Compound & Symmetry & System & Method & Result & measured \\
\hline
TiMoS2Se2 & P3m1 & -1% uniaxial strain along [1-100] & PBE+D3(BJ) & ΔE vs. the undeformed cell 0.924 meV/atom; tension-positive uniaxial stress -1.470 GPa & - \\
TaVSe5 & I4mm & at 4 GPa & PBEsol & N(E) within ~0.2 eV of E$_F$ 0.617 states/eV per atom & - \\
γ-CuI & F-43m & -0.75% biaxial strain in the (111) plane & PBEsol+D3 & calculated VBM–CBM gap 1.6 eV & unstrained CuI (F-43m): band gap 2.95 eV \\
As$_2$SeS$_2$ & - & 2D sheet & RPBE & ionization potential (IP) 5.6 eV & - \\
zirconium disulphide & Fm$\bar{3}$m & - & LDA & atomic volume 19 A^3/atom & - \\
AgCuMn$_2$As$_2$ & Pm & uniaxial strain ε = -0.75% along [100] & LDA & N(E) within ~0.4 eV of E$_F$ 0.437 states/eV per atom; largest local magnetic moment (spin contribution) 3.740 Bohr magnetons & - \\
SrZrCo$_4$Ge$_4$ & C2/m & under biaxial strain of +2.25% in the (010) plane & PBEsol & atomic volume 16 A^3/atom & - \\
IrPtSi2 & P21/m & -3.6% biaxial strain in the (001) plane, other dimensions held & r²SCAN & calculated VBM–CBM gap 0.0 eV & - \\
zirconium(IV) oxide & P4$_2$/nmc & - & GW (G₀W₀@LDA) & calculated VBM–CBM gap 5.8 eV & band gap 5.8 eV (tetragonal) \\
Fe$_3$MnPtNi & P3m1 & - & MACE-MPA-0 (machine-learned potential) & atomic volume 13 A^3/atom & - \\
red copper oxide & Pn$\bar{3}$m & (001) biaxial strain, ε$_∥$ = +2.4%, ε$_⊥$ = 0 & mBJ & calculated minimum direct band gap 0.692 eV & unstrained Cu2O (cuprite, Pn-3m): band gap 2.1 eV \\
ordered Cs$_{0.5}$Na$_{0.5}$Cl & R$\bar{3}$m & under biaxial strain of +1.5% in the (0001) plane & PBE & static dielectric constant 8 & - \\